Simulation summary

When Zr2Ti2SnSb (I4mm) is calculated with DFT (PBEsol), the volume is 20.1 Å³ per atom.

We ran LMBJ on Hf2ZrTiO8 (Cmm2) (-2.4% biaxial strain in the (001) plane) and found that its calculated band gap is 3.84 eV.

We ran r2SCAN meta-GGA on ordered Ba1.5Sr0.5Ag2Se3 (Cm) and found that its calculated band gap is 1.52 eV.

We ran evGW0@r2SCAN on CuSbS4 (C2/c) and found that its calculated band gap is 1.98 eV.

We ran DFT (PBEsol) on Li4CaSb2 (R-3m) and found that its C13 is 11.49 GPa, its C33 is 65.09 GPa, its C44 is 21.61 GPa, its Poisson's ratio (Voigt–Reuss–Hill average) is 0.175, its longitudinal sound velocity vl (polycrystalline) is 4.514 km/s and its polycrystalline transverse sound velocity is 2.833 km/s.

We ran DFT (PBEsol) on cubic perovskite BaMoO3 (Pm-3m) (under biaxial strain of +1.2% in the (001) plane) and found that its DOS within ~0.2 eV of EF is 0.376 states/eV per atom, its E_strained − E_unstrained is 3.356 meV atom⁻¹ and its average in-plane stress (tensile positive) is 4.017 GPa.

When Ni5InTe (P4/mmm) is calculated with DFT (PBEsol), the volume is 13.8 Å³ per atom.

We ran HSE06 hybrid DFT on ordered ZnS0.8Te0.2 (I-4m2) and found that its volume is 21.6 Å³ per atom.

We ran DFT (PBEsol) on Sn2Ge3S2Te3 (Cm) and found that its calculated direct gap Eg,dir is 0.297 eV.

When ZrS2 (P63mc) is calculated with r2SCAN+D3(BJ) (remark: without LO-TO splitting), the top zone-centre optical mode is 354 cm⁻¹. As measured, ZrS2 (1T trigonal, P-3m1) has a highest zone-centre phonon of 334 cm⁻¹ (300 K, micro-Raman spectroscopy).

We ran r2SCAN meta-GGA on Mg2Cd2Zn2Te5Se (C2) and found that its average distance from Se to its 4 nearest neighbors is 2.568 Å and its average distance from Te to its 4 nearest neighbors is 2.763 Å.

When PdCu2Ag (P4/mmm) is calculated with r2SCAN meta-GGA (remark: doubtful), the average band velocity magnitude at EF is 8.560 10⁵ m/s.

We ran DFT (PBEsol) on K2TiTeO6 (Fm-3m) (lattice fixed to that of K2HfTeO6) (remark: doubtful: two programs disagree under PBEsol) and found that its wavenumber of the lowest-lying optical phonon at the Brillouin zone centre (negative if imaginary) is 104.0 cm⁻¹.

We ran r2SCAN meta-GGA on Co2NiRu5 (I4/mmm) and found that its ΔEf is 0.21 eV atom⁻¹.

When Al2AgCu5 (P4/mmm) is calculated with MS1, the DOS within ~0.2 eV of EF is 0.294 states/eV per atom.

We ran MACE-MPA-0 (machine-learned potential) on ScTiCo4Al2 (P4/mmm) and found that its ΔEf is -0.57 eV atom⁻¹.

We ran r2SCAN meta-GGA on HfNi6Al (P-6m2) (on the lattice of HfNi6Sn) and found that its ρab (phonon-limited, 300 K) is 47.33 uOhm cm, its c-axis resistivity due to electron-phonon scattering at 300 K is 24.57 uOhm cm, its λ is 0.236 and its electronic MFP λe (T = 300 K) is 7.966 nm.

When YRuSi (P4/nmm) is calculated with HSE06 hybrid DFT (remark: without LO-TO splitting), the top zone-centre optical mode is 361 cm⁻¹.

We ran r2SCAN meta-GGA on CuHg2ScTe4 (Cm) and found that its volume is 32.8 Å³ per atom.

When ordered Co3Si0.5Ge0.5 (Fm-3m) is calculated with HSE12s, the calculated band gap is 0.00 eV.

We ran DFT (PBEsol) on Os (P63/mmc) and found that its volume is 13.9 Å³ per atom. Experiment gives it a volume of 13.99 Å³/atom (diffraction).

When ordered BiSbSTe1.5Se0.5 (Cm) is calculated with HSE06+D3(BJ), the calculated band gap is 0.78 eV.

We ran HSE06 hybrid DFT on GeSi6C7 (I-4m2) and found that its calculated direct gap Eg,dir is 2.326 eV.

We ran HSE06 hybrid DFT on VRuIrGa (F-43m) and found that its wavenumber of the lowest-lying optical phonon at the Brillouin zone centre (negative if imaginary) is 198.6 cm⁻¹.

We ran HSE06 hybrid DFT on Ca2AuO2Br (R-3m) and found that its Debye temperature from elastic constants is 260.3 K.

When Ni5GeSn (P4/mmm) is calculated with r2SCAN meta-GGA, the ρab (phonon-limited, 300 K) is 25.62 uOhm cm, the c-axis resistivity due to electron-phonon scattering at 300 K is 20.51 uOhm cm, the λ is 0.167 and the electronic MFP λe (T = 300 K) is 9.312 nm.

When CoPdCu2N (P4/mmm) (under biaxial strain of -4.5% in the (001) plane) is calculated with r2SCAN meta-GGA, the wavenumber of the lowest-lying optical phonon at the Brillouin zone centre (negative if imaginary) is 150.2 cm⁻¹.

When GePb2 (P3m1) is calculated with DFT-LDA, the DOS within ~0.4 eV of EF is 0.277 states/eV per atom.

When NbIr5 (Cmmm) is calculated with HSE12s, the DOS within ~0.2 eV of EF is 0.395 states/eV per atom.

When LaIrBiO6 (P312) is calculated with MACE-MPA-0 (machine-learned potential), the ΔEf is -1.79 eV atom⁻¹.

We ran r2SCAN meta-GGA on LiLa2CuO2S2 (P-4m2) (under biaxial strain of +0.8% in the (100) plane) and found that its unit cell dimension c is 8.629 Å, its volumetric mass density is 5.329 g/cc, its ⟨dNN⟩ is 2.383 Å, its minimum first-shell distance around O is 2.358 Å, its longest O–X distance (X = first-shell neighbor) is 2.374 Å and its strain component in the direction normal to (100) is -0.426 %.

We ran PBE0-1/3 on ordered InP0.6As0.2Sb0.2 (Cm) and found that its calculated band gap is 1.61 eV.